Simulation summary

CsRbK2Pt2Te4 (C2) was studied in SOGGA11, where its formation energy per atom equals -0.68 eV atom⁻¹.

Within rev-vdW-DF2, the Ag2Ga2SSe3 (100) surface (C2) (film 5.4 angstroms in thickness) is found to have a valence band maximum below the vacuum level of 5.90 eV.

Gd2SnS5 (Pbam) was studied in PBEsol, where its maximum site-projected spin moment equals 6.920 μ_B.

RhNiCu6 (P4/mmm) was studied in TM, where its density of electronic states g(E) within roughly 0.4 eV on either side of the Fermi level equals 0.794 states/eV per atom.

Within r2SCAN, Nb17FeS18 (R3m) is found to have an a of 9.871 Å and a cell length c of 19.93 Å.

A neutral Mo interstitial in K2MoO3S (C2/m) (28-atom cell, from the pure elements) was studied in r2SCAN, where its defect formation enthalpy ΔHf equals 3.87 eV.

InGaWO6 (P-421m) was studied in PBEsol, where its C13 equals 137.6 GPa, its C33 equals 403.3 GPa, its C44 equals 76.42 GPa, its Poisson's ratio (Voigt–Reuss–Hill average) equals 0.313, its speed of sound (longitudinal, polycrystalline) equals 6.417 km/s and its polycrystalline transverse sound velocity equals 3.348 km/s.

A neutral Cd vacancy (site 2 of 2) in MgCd3Te4 (I-42m) (32-site supercell) was studied in r2SCAN, where its mean radial shift ⟨Δr⟩ of the defect's first neighbours (negative if inward) equals -0.162 Å and its largest host-atom relaxation distance equals 0.164 Å.

A substitutional Pb impurity at the Si site in VSi2 (vanadium disilicide) (I4/mmm) (substituted fraction x = 1/18) was studied in r2SCAN, where its energy of substitution equals 3.59 eV.

MgNi2Al (Fm-3m) was studied in PBEsol, where its formation energy per atom equals -0.40 eV atom⁻¹.

Zn2PSb2As (Cc) was studied in r2SCAN, where its formation energy per atom equals -0.04 eV atom⁻¹.

Within PBEsol+DMFT, Ir3Co4 (I4/mmm) is found to have a maximum PM-phase persistent d-shell moment of 0.966 μ_B, a maximum equal-time d-shell moment of 1.691 μ_B and a quasiparticle mass renormalization of 2.510.

Within PBEsol, K2NiF4-type Ca2SiO4 (I4/mmm) is found to have an atomic volume of 10.6 Å3/atom. Experimentally, Ca2SiO4 (P21/c) has a volume of 14.02 Å³/atom (298 K, diffraction).

Co7Ag3 (Amm2) was studied in PET-OMat-S (machine-learned potential), where its compression modulus equals 124 GPa.

RuPtNi2Al2 (P4mm) was studied in PET-OMat-S (machine-learned potential), where its compression modulus equals 189 GPa.

Ir2BiAsS2 (P21) was studied in r2SCAN, where its formation energy per atom equals -0.47 eV atom⁻¹.

Within HSE06, LiBa4Bi3O12 (Im-3m) is found to have an a of 8.481 Å, a ρ of 7.486 g/cc, an average distance from each atom to its closest neighbor of 2.248 Å and an average bond length from Ba to its 12 closest atoms of 3.000 Å.

A neutral In vacancy in Pd5CuIn2 (Pbam) (32-site supercell) was studied in HSE06, where its density of electronic states g(E) within roughly 0.4 eV on either side of the Fermi level equals 0.266 states/eV per atom.

Within r2SCAN, TaRh (P4/nmm) is found to have an atomic volume of 16.0 Å3/atom.

Within r2SCAN+SOC, a substitutional Sb impurity at the Se site (site 4 of 7) in Hf3Ta2S3Se7 (P3m1) (substituted fraction x = 1/21) (remark: doubtful: it includes the strain energy of another functional's geometry) is found to have an energy of substitution of 2.80 eV.

A substitutional Cu impurity at the Fe site in Fe3Se4 (triiron tetraselenide) (R-3) (substituted fraction x = 1/12) was studied in PBEsol, where its a equals 9.049 Å, its cell length c equals 10.21 Å, its ⟨d⟩ from the doped site to its 9 NNs equals 2.560 Å and its change in cell volume per atom equals 1.100 %.

Within LDA, a substitutional Mg impurity at the Zn site in RbAgZnSe2 (C2/m) (substituted fraction x = 1/6) is found to have a computed maximum gap around the Fermi energy of 1.454 eV and a computed E_LUMO − E_HOMO of 1.454 eV.

Ba5Pt2In (Fmmm) was studied in HSE06, where its density of electronic states g(E) within roughly 0.4 eV on either side of the Fermi level equals 0.603 states/eV per atom.

Au substituting for Al in MnAl (P4/mmm) (1 in 16) was studied in r2SCAN, where its density of electronic states g(E) within roughly 0.4 eV on either side of the Fermi level equals 0.514 states/eV per atom, its spin polarisation near the Fermi level equals -41.43 %, its net spin magnetic moment per cell equals 42.61 μ_B and its maximum site-projected spin moment equals 2.838 μ_B.

Zn4SeTe3 (Cm) was studied in PET-OMat-S (machine-learned potential), where its atomic volume equals 28.1 Å3/atom.

Within HSE06, the Hf2TiSiC4 (11-20) surface (P3m1) (film 8.5 angstroms in thickness) is found to have a computed band gap of 1.46 eV.

Within SOGGA11, a neutral Mo-on-Pt antisite defect in Mo2CrPtN (P4/mmm) (supercell size: 30 atoms, reference: pure elements) (remark: doubtful: it includes the strain energy of another functional's geometry) is found to have a defect formation enthalpy ΔHf of 0.89 eV.

Within vdW-DF3-opt1, CsZnAs (P-6m2) (remark: doubtful: the gap is so narrow that the bands may be crossed or inverted) is found to have a computed band gap of 0.14 eV.

Within r2SCAN, a substitutional Ca impurity at the Na site in Rb2Na2ThO4 (C2/m) (substituted fraction x = 1/6) is found to have an a of 13.35 Å, a lattice parameter b of 3.744 Å, a cell length c of 9.192 Å, a ⟨d⟩ from the doped site to its 4 NNs of 2.266 Å and a change in cell volume per atom of 3.239 %.

Within HSE06, the NbAu2Zn3 (101) surface (P4/mmm) (film 8.3 angstroms in thickness) (remark: doubtful) is found to have a density of electronic states g(E) within roughly 0.2 eV on either side of the Fermi level of 0.420 states/eV per atom.

Within HSE06, a neutral Pd vacancy (site 1 of 7) in Pt3Pd13 (Amm2) (Pd-rich limit, 32-atom supercell) (remark: doubtful: it includes the strain energy of another functional's geometry) is found to have a defect formation enthalpy ΔHf of 1.33 eV.

Within HSE06, the (10-11) surface of AlB2 (aluminum diboride) (P6/mmm) (film 14.2 angstroms in thickness) is found to have a density of electronic states g(E) within roughly 0.2 eV on either side of the Fermi level of 0.072 states/eV per atom.